formula & symmetry & system & expt. & functional & V/N [Å3/atom] \\
\hline
hexagonal close-packed titanium & - & - & volume 17.66 Å³/atom (diffraction) & DFT (PBE) & 17.3 \\
monoclinic ZrPt2CoSi4 & #6 & - & - & DFT (PBE) & 15.1 \\
spinel magnesium indate & #227 & - & - & DFT (PBE) & 13.5 \\
Ruddlesden–Popper Ba3Sn2O7 & - & - & - & PET-OMat-S (machine-learned potential) & 16.1 \\
trigonal ordered Mg0.5Hg0.5O & #156 & - & - & DFT (PBE) & 15.0 \\
rhombohedral LiCuCl2 & #160 & at p = 1.5 GPa & - & DFT (PBE) & 19.5 \\
rhombohedral BVC2 & #160 & - & - & MACE-MPA-0 (machine-learned potential) & 8.9 \\
3C-carborundum & - & -2.4% [001] uniaxial strain & unstrained SiC (F-43m): volume 10.35 Å³/atom (diffraction) & PET-OMat-S (machine-learned potential) & 10.4 \\
orthorhombic W2AlN3 & #71 & at p = 4 GPa & - & DFT (PBEsol) & 9.3 \\
trigonal ordered Sn0.5Ge0.5S2 & #164 & - & - & r2SCAN+rVV10 & 21.4 \\
cubic PtFeNi6 & #225 & under biaxial strain of +1.5% in the (001) plane & - & DFT (PBEsol) & 11.3 \\
LaPdSn & F-43m & - & - & DFT (PBEsol) & 25.9 \\
trigonal ordered WS0.75Se1.25 & #156 & - & - & GFN1-xTB (tight binding) & 18.0 \\
ErNi2Si2 & I4/mmm & - & volume 14.84 Å³/atom (295 K, diffraction) & DFT (PBEsol) & 14.5 \\
hexagonal titanium monosulphide & #187 & - & TiS (R-3m): volume 14.86 Å³/atom (diffraction) & PET-OMAD-S (machine-learned potential) & 14.3 \\
2H-copper aluminum dioxide & #194 & - & volume 9.99 Å³/atom (diffraction) & DFT (PBE) & 10.3 \\